Calculated properties

* tetradymite-type Sb2SeTe2 (R-3m): PBE+D3(BJ) lattice constant a 4.188 angstrom, lattice parameter c 29.31 angstrom, calculated density 6.464 g/cm³, mean nearest-neighbour distance 2.987 angstrom; vs measured: a = 4.188, c = 29.937 Å (302 K, diffraction)
* rhombohedral Ta₅Ti₂C₆Si (R3m): SevenNet-l3i5 (machine-learned potential) volume per atom 11.8 Å3/atom
* tetragonal MgRhGe₃ (I4mm): PET-OMat-S (machine-learned potential) (remark: without LO-TO splitting) maximum zone-center phonon frequency (no LO-TO splitting) 241 1/cm
* FeGe2SeTe2 (P3m1): LDA (remark: not the ground state; doubtful) formation energy from the elements 0.04 eV atom⁻¹
* TaSiC2 (P63mc): PW91 formation energy from the elements 0.06 eV atom⁻¹
* trigonal Ge₂SbGaTe₅ (P3m1), (0001)-plane biaxial strain: -1.5%: LDA avg. in-plane stress (+ = tension) -1.223 GPa
* CuPt-type Ga₂AsSb: PBEsol formation energy from the elements -0.18 eV atom⁻¹
* CrTaN2 (P4/mmm), spins ferromagnetic: WC DOS near EF (about ±0.4 eV) 0.443 states/eV per atom, spin polarization near the Fermi level 4.19 %, max. atomic spin moment ms 2.390 Bohr magnetons
* tetragonal Sb₂Sr₂MgFe₂O₈ (I4/mmm): PBE+D3(BJ) calculated density 5.645 g/cm³, mean nearest-neighbour distance 2.094 angstrom, lattice constant a 3.654 angstrom, lattice parameter c 30.08 angstrom, average nearest-neighbor distance at the 8-coordinate Mg site 2.296 angstrom
* tetragonal AgAu₂N (P4/mmm): PBE volume per atom 20.2 Å3/atom
* trigonal GaAlSbBi (P3m1): PW91 formation energy from the elements -0.07 eV atom⁻¹
* cubic Sr2Si (Fm-3m): r2SCAN calculated density 3.039 g/cm³, mean nearest-neighbour distance 3.304 angstrom, lattice constant a 7.631 angstrom, average nearest-neighbor distance at the 4-coordinate Sr site 3.304 angstrom
* hexagonal NiCoIn (P6₃/mmc), at p = 16 GPa: revPBE (remark: doubtful) total magnetic moment per atom 0.19 μ_B/atom
* trigonal In₃GaSe₃S (P3m1), (0001)-plane biaxial strain: +3%: PBE+D3(BJ) volume per atom 28.2 Å3/atom
* orthorhombic MgZnSiO₄ (Imma), (001)-plane biaxial strain: -1.6%: PBEsol volume per atom 9.7 Å3/atom
* BiScSTe2, sheet, +2% biaxial strain in its plane: r2SCAN mean nearest-neighbour distance 2.919 angstrom, out-of-plane distance between the outermost atoms 6.670 angstrom, minimum first-shell distance around S 2.853 angstrom, maximum distance from S to its first-shell neighbors 3.055 angstrom